First-principles data

Formula  Space group  Case  Functional  Remark  Result  expt.
hexagonal YAlO$_3$  #194  -  PBEsol  -  effective mass of electrons 0.40 mₑ  -
L12 FeCu$_3$  #221  -  PBE  not the ground state  Debye temperature Θ$_D$ from the average sound velocity 255.9 K  -
CoNi$_3$Si$_4$  #146  +6.75% [0001]/[11$\bar{2}$0] shear strain  PET-OMat-S (machine-learned potential)  -  strain energy 9.887 meV per atom; shear stress τ 4.069 GPa  -
NiSi2  Fm-3m  -  PET-OMat-S (machine-learned potential)  -  average volume per atom 13.3 Å³ per atom  volume 13.17 Å³/atom (diffraction)
wurtzite AlN  P63mc  +2.4% uniaxial strain along [11-20]  PBEsol  -  a 3.115 Å; c-axis length 4.957 Å; ρ$_{calc}$ 3.218 g/cm³; average nearest-neighbor distance ⟨d$_{NN}$⟩ 1.895 Å; min. N–1NN distance 1.895 Å; distance from nitrogen to the furthest atom in its first coordination sphere 1.906 Å  unstrained AlN (P63mc): a = 3.112, c = 4.98 Å; unstrained AlN (point group 6mm, P63mc): density 3.26 g/cm³
CrS$_2$  #227  input structure in space group R$\bar{3}$m  rev-vdW-DF2  -  average volume per atom 17.2 Å³ per atom  -
HfZr3Au6In6  I-42m  -1.6% biaxial strain in the (001) plane  PBE  -  D(E) averaged from about 0.4 eV below to about 0.4 eV above E$_F$ 0.642 states/eV per atom; direction-averaged in-plane stress σ$_{ip}$ (positive for tension) -2.404 GPa  -
KFeHf$_2$O$_6$  #38  -  PBEsol  doubtful  hole effective mass (harmonic mean over directions) 1.977 mₑ  -